Co7Nb2(001) surface (space group C2/m) (t_film = 11.7 Å) was studied in HSE03 (remark: doubtful: the cells may be in different spin or electronic states, so their differences needn't come from the stated change), where its density of states within about 0.2 eV of the Fermi level equals 0.474 states/eV per atom and its spin polarisation near the Fermi level equals -5.11 %.

A Ga-on-Mg substitution (Ga(Mg)) (site 2 of 2) in HgMg3S4 (space group Pmn21) (1/12 substitution) was studied in GGA-PBEsol, where its calculated widest gap near the Fermi level equals 1.955 eV and its calculated gap between filled and empty levels equals 0.000 eV.

Within r2SCAN+rVV10+SOC, Ba2I2MgS2(100) surface (space group I4/mmm) (t_film = 7.4 Å) (remark: doubtful: it includes the strain energy of another functional's geometry) is found to have a surface energy of 0.59 J/m².

Within GGA-PBEsol, AuPSr(110) surface (space group P213) (t_film = 9.3 Å) is found to have a calculated smallest direct gap of 0.655 eV.

A Pb-on-Zr substitution (Pb(Zr)) in barium zirconate (space group I4/mcm) (1/8 substitution) was studied in LDA, where its calculated widest gap near the Fermi level equals 2.513 eV and its calculated gap between filled and empty levels equals 2.513 eV. As measured, undoped BaZrO3 (Pm-3m) has a band gap of 5.1 eV (powder, UV-vis diffuse reflectance).

Within MACE-MPA-0 (machine-learned potential), BaMgPdSr (space group R3m) is found to have a volume of 38.4 Å³ per atom.

Within HISS, MgRh2Si (space group Cmcm) is found to have a calculated band gap of 0.00 eV.

Within r²SCAN, SScSe(100) surface (space group P-1) (t_film = 7.4 Å) is found to have a surface energy of 0.69 J/m².

A neutral Se-site vacancy (V(Se)) (next to 3 Mn) in LiMn2Se6Zr (space group P-3m1) (supercell of 30 atoms) was studied in r2SCAN+rVV10, where its density of states within about 0.4 eV of the Fermi level equals 0.282 states/eV per atom, its spin polarisation near the Fermi level equals 90.72 %, its net spin moment of the cell equals 23 μB and its largest spin moment on one atom equals 4.041 μB.

A neutral interstitial B atom (B(i)) in Mg2Pd3Pt (space group Cmmm) (36-atom simulation cell, with respect to the elemental phases) was studied in MACE-MPA-0 (machine-learned potential), where its formation energy equals 0.63 eV.

Neutral Mg on the Rh site (Mg(Rh)) in CCo2MgRh (space group P4/mmm) (supercell of 30 atoms) was studied in LDA, where its density of states within about 0.4 eV of the Fermi level equals 0.892 states/eV per atom, its net spin moment of the cell equals 0.019 μB and its largest spin moment on one atom equals 0.004 μB.

Zr2ZnN (space group Cmcm) was studied in MACE-MPA-0 (machine-learned potential), where its formation energy equals -1.05 eV per atom.